DFT results

In experiments on TcBr4 (Pbca), the volume is 28.38 Å³/atom (157 K, diffraction). r²SCAN+rVV10 predicts that TcBr4 (P2/c) has an atomic volume of 28.8 Å³/atom. r2SCAN meta-GGA gives orthorhombic BaIn3Sn (Imm2, No. 44) an atomic volume of 31.1 Å³/atom. r2SCAN meta-GGA predicts that monoclinic Y2Zr2O7 (P21, No. 4) has an atomic volume of 13.2 Å³/atom. When C6H12CuN2O8 (Fdd2) is measured, the volume is 8.94 Å³/atom (293 K, diffraction). r²SCAN+rVV10 predicts that orthorhombic C6H12CuN2O8 (Fdd2, No. 43) has an atomic volume of 8.5 Å³/atom. r2SCAN meta-GGA gives orthorhombic Sc6Co2As (Immm, No. 71) an atomic volume of 19.3 Å³/atom. r2SCAN meta-GGA predicts that monoclinic Sr8CuAg2 (Cm, No. 8) has an atomic volume of 42.2 Å³/atom. r2SCAN meta-GGA predicts that rhombohedral Ca3LaAl8 (R3m, No. 160) has an atomic volume of 21.5 Å³/atom. r2SCAN meta-GGA gives orthorhombic Ta2Rh3 (Fdd2, No. 43) an atomic volume of 15.4 Å³/atom.